TaSTe in R3m, atomically thin sheet, layer count 1 by MACE-MPA-0 (machine-learned potential) (remark: doubtful: it includes the strain energy of another functional's geometry) → enthalpy of formation -0.7 eV atom⁻¹
Sc3AlN4 in P-43m, neutral Ar interstitial, 32-atom cell by HSE06 → computed largest energy gap near the Fermi level 2.512 eV, computed E_gap (HOMO-LUMO) 2.512 eV
beta-FeB in Pnma by PBEsol → volume 8 A^3/atom; vs expt.: volume = 8.23 Å³/atom (300 K, diffraction)
PbSn4SeTe4 in I4/mmm by PET-OMat-S (machine-learned potential) → K0 40 GPa
chalcopyrite AgAlSe2(110) slab, 6.4 Å thick by PBEsol → ionisation energy 5.9 eV
α-cristobalite GeO2(001) slab in P4_12_12, 7.2 Å thick by SCAN → ionisation energy 8.3 eV
SrCaScVO6 in I-4 by PBE → volume 12 A^3/atom
iridium platinum germanide (IrPtGe2) in Pmn2_1, (010) surface, 11.0 Å thick by PBE → N(E) within ~0.2 eV of EF 0.494 states/eV per atom
ordered HfSe0.75S1.25 in Cm, atomically thin sheet, N = 2 layers by LDA → ionisation energy 6.0 eV
ZrWC2 in P-6m2, (11-20) surface, 4.6 Å film by r²SCAN+SOC (remark: doubtful: it includes the strain energy of another functional's geometry) → surface energy per unit area 3.3 J/m²
Li2TaSbO6(11-20) slab in R-3, 10.4 Å thick by PW91 → electron affinity 4.9 eV
LiB2C4 in Amm2 by PET-OMAD-S (machine-learned potential) → enthalpy of formation 0.0 eV atom⁻¹
δ-WN, neutral vacancy on the W sublattice (V_W), W-rich case, periodic cell with 36 atoms by r2SCAN → formation energy -3.4 eV
C in I4_1/amd, neutral O interstitial (O_i), referenced to the elemental phases, 32 atoms per supercell, biaxial ε∥ = -1% in (001) by PBE (remark: doubtful: it includes the strain energy of another functional's geometry) → formation energy 9.1 eV
zinc-blende GaN in F-43m, Si-for-Ga substitution (Si_Ga), sublattice concentration 1/27 by PBE → computed largest energy gap near the Fermi level 1.534 eV, computed E_gap (HOMO-LUMO) 0.000 eV; vs expt.: undoped GaN (zincblende, F-43m): band gap = 3.28 eV
tetragonal scheelite BiVO4(001) slab in I4_1/a, 5.8 Å thick by PBE+U → ionisation energy 7.1 eV